1. wurtzite GaSb [P63mc]: PBE volume 30 Å³ per atom
2. Zr3Fe2Sb3P [P63/mcm]: PBE volume 19 Å³ per atom
3. SnGeO4 [P21/c], -1.6% (001) biaxial strain: rigid-ion Morse (force field) volume 10 Å³ per atom
4. LaNi2Zn [P63/mmc], +1.2% biaxial strain in the (0001) plane: PBEsol volume 16 Å³ per atom
5. Be2SnSiN4 [I-42m]: LDA volume 9 Å³ per atom
6. BiTaO4 [Cmmm]: MACE-MPA-0 (machine-learned potential) volume 15 Å³ per atom [measured: BiTaO4 (Pnna): volume 13.72 Å³/atom (diffraction)]
7. ZrS2 [Fm-3m]: MS2 volume 20 Å³ per atom
8. MgCdHgSe3 [P3m1]: PBEsol volume 28 Å³ per atom
9. w-BN [P63mc], +3% biaxial strain in the (0001) plane: GFN1-xTB (tight binding) volume 6 Å³ per atom [measured: unstrained BN (F-43m): volume 5.91 Å³/atom (diffraction)]
10. InN: MS2 volume 16 Å³ per atom [measured: volume 15.39 Å³/atom (diffraction)]
11. CuMg [Pm-3m]: AM05 volume 15 Å³ per atom
12. C40 TaSi2: r2SCAN+SOC volume 14 Å³ per atom [measured: volume 14.47 Å³/atom (diffraction)]
13. monoclinic AlNbO4, uniaxial strain ∥ [001]: -0.5%: PBEsol volume 12 Å³ per atom
14. Ce3ZrO8 [C2/m], at 20 GPa: r²SCAN volume 12 Å³ per atom
15. W2S3Se [P3m1], +1% (0001) biaxial strain: PET-OMAD-S+D3(BJ) (machine-learned potential) volume 17 Å³ per atom
16. FeCoAgPb [F-43m]: EAM (force field) volume 17 Å³ per atom
17. InAlPAs [P3m1], -0.8% (0001) biaxial strain: PET-OMAD-S (machine-learned potential) volume 24 Å³ per atom
18. YLaAl2O6 [P-3m1]: MACE-MPA-0 (machine-learned potential) volume 13 Å³ per atom
19. PbHfO3 [I4/m]: SevenNet-0 (machine-learned potential) volume 18 Å³ per atom [measured: PbHfO3 (Pbam): volume 14.10 Å³/atom (100 K, diffraction)]
20. Ag3PO4 [C2/c], -2% (010) biaxial strain: PET-OMat-S (machine-learned potential) volume 14 Å³ per atom [measured: unstrained Ag3PO4 (P-43n): volume 13.68 Å³/atom (diffraction)]
21. Al2S3 [R-3c]: MACE-MPA-0 (machine-learned potential) volume 18 Å³ per atom
22. Ga2SSe2 [P3m1], at 3 GPa: PBE+D3(BJ) volume 20 Å³ per atom
23. Ge5Si3 [P3m1], 6 GPa: GFN1-xTB (tight binding) volume 22 Å³ per atom
24. BaO [P4/nmm]: MACE-MPA-0+D3(BJ) (machine-learned potential) volume 22 Å³ per atom